{"compound": "K2AuAs", "space_group": "Cmcm", "system": "+1% biaxial strain in the (001) plane", "method": "HSE06@PBE", "theoretical energy band gap [eV]": 1.53}
{"compound": "Al2BN3", "space_group": "P63mc", "system": "at 8 GPa", "method": "r2SCAN", "theoretical energy band gap [eV]": 5.03}
{"compound": "CdSnO3", "space_group": "C2/m", "system": "-3% biaxial strain in the (010) plane", "observed": "unstrained CdSnO3 (Pnma): band gap 3.0 eV (powder)", "method": "HSE06@PBE", "theoretical energy band gap [eV]": 1.94}
{"compound": "Au2CdSiSe4", "space_group": "I-4", "method": "PBE+D3(BJ)", "theoretical energy band gap [eV]": 0.00}
{"compound": "TaVS5", "space_group": "I4mm", "system": "at 4 GPa", "method": "PBEsol", "theoretical energy band gap [eV]": 0.00}
{"compound": "CdMgTe2", "space_group": "P3m1", "system": "-1.6% biaxial strain in the (0001) plane", "method": "HSE06@PBE", "theoretical energy band gap [eV]": 2.14}
{"compound": "Na3LiS4", "space_group": "P-3m1", "method": "HSE06@PBE", "theoretical energy band gap [eV]": 2.38}
{"compound": "TaPtSe4", "space_group": "C2/m", "method": "rev-vdW-DF2", "theoretical energy band gap [eV]": 0.00}
{"compound": "In2Ga3P3As2", "space_group": "Cm", "system": "-1.5% biaxial strain in the (100) plane", "method": "PBE", "theoretical energy band gap [eV]": 0.54}
{"compound": "NbSi2C3", "space_group": "P3m1", "system": "-2.4% biaxial strain in the (11-20) plane", "method": "MS2", "theoretical energy band gap [eV]": 0.00}
{"compound": "Al2SeS", "space_group": "P-6m2", "method": "PBE+D3", "theoretical energy band gap [eV]": 1.16}
{"compound": "YSc2InN4", "space_group": "P2/m", "system": "+4.5% shear strain between [100] and [010]", "method": "HSE06", "theoretical energy band gap [eV]": 1.79}